Simulation summary

zincblende lithium fluoride (No. 216) | r²SCAN | V/N: 9.9 Å3/atom; vs experiment: LiF (Fm-3m): volume 8.17 Å³/atom (diffraction)
Cs3Na2SnAs3 (No. 189) | at 0 K, r2SCAN+rVV10 | max. clamped EO coefficient rij: 5.56 pm/V | maximum n³r (clamped): 93.9 pm/V | n³r^S/ε in the optimum orientation (ε ∥ applied field): 9.50 pm/V
SbAsO4 (No. 11) | HSE06 | computed VBM–CBM gap: 4.72 eV
RuAsP (No. 14) | HSE06 | computed minimum direct band gap: 1.66 eV
Cs2KScI6 (No. 225) | r2SCAN+rVV10 | effective hole mass mh* along the direction of largest mass: 1.51 m_e | splitting between the top two valence bands at the VBM: 0.00 eV | smallest vertical gap to the next band up among states near the conduction band edge: 0.00 eV | minimum splitting between the top two valence bands near the VBM: 0.00 eV | energy of the lowest opposite-spin conduction state above the conduction band minimum: 0.00 eV | depth of the highest opposite-spin valence state below the valence band maximum: 0.00 eV
rubidium cadmium bromide (No. 140) | r2SCAN+rVV10 | ρ: 4.57 g/cm³ | cohesive energy: 2.75 eV/atom; vs experiment: RbCdBr3 (NH4CdCl3 type, Pnma): density 4.68 g/cm³
Li2PtAu (No. 44) | r²SCAN | V/N: 14.5 Å3/atom
CaAs (No. 189), wavelength: 633, thickness: 10 | PBEsol | reflectance at 633 nm: 42 % | plasmonic figure of merit −ε′/ε″ at 633 nm: 0.00 | CIELAB lightness: 72 | a* value: 1 | color coordinate b*: -2 | C* value in CIELAB colour space: 2
IrSbTe (No. 31) | r2SCAN+rVV10 | V/N: 23.0 Å3/atom
Sr2ScAsO6 (No. 164) | r²SCAN | V/N: 12.3 Å3/atom
Th3As4 (I-43d) | HSE06 | ΔHf: -1.55 eV/atom
Al3BC3 (P63/mmc) | r2SCAN+rVV10 | ρ: 2.68 g/cm³ | decomposition energy (negative if stable): 6 meV/atom | cohesive energy: 6.02 eV/atom; vs experiment: Al3BC3 (phase not stated): density 2.58 g/cm³ (ceramic)
CaAs2 (No. 139) | r2SCAN+rVV10 | V/N: 23.9 Å3/atom
InGa3Se6 (No. 1) | G0W0@r2SCAN | minimum over k of Ec(k) − Ev(k) in r2SCAN-based G0W0: 2.14 eV | G₀W₀/r²SCAN gap difference Eg(direct) − Eg(fundamental): 0.00 eV
TlSnS (P-3m1) | r2SCAN+rVV10 | energy per unit area required to peel a layer from the bulk: 26.0 meV/Å^2
LiMg2Al2B10 (P6/mmm) | r²SCAN | ΔHf: -0.17 eV/atom